According to PET-OMat-S (machine-learned potential), ZnHg5S2Te4 (space group No. 8) has a formation energy per atom of -0.20 eV atom⁻¹.

According to PBEsol, the lead cadmium tin sulfide Pb2CdSnS4 (space group No. 166) has a calculated direct band gap of 0.237 eV.

At the PET-OMAD-S (machine-learned potential) level, the sodium beryllium lead phosphide Na2BePbP2 (space group No. 156) (-2% biaxial strain in the (0001) plane) shows an atomic volume of 20.7 A^3/atom.

At the r2SCAN level, famatinite-type Cu3SbSe4 (-1.5% biaxial strain in the (110) plane) shows an atomic volume of 22.3 A^3/atom. When unstrained Cu3SbSe4 (I-42m) is measured, the volume is 22.59 Å³/atom (diffraction).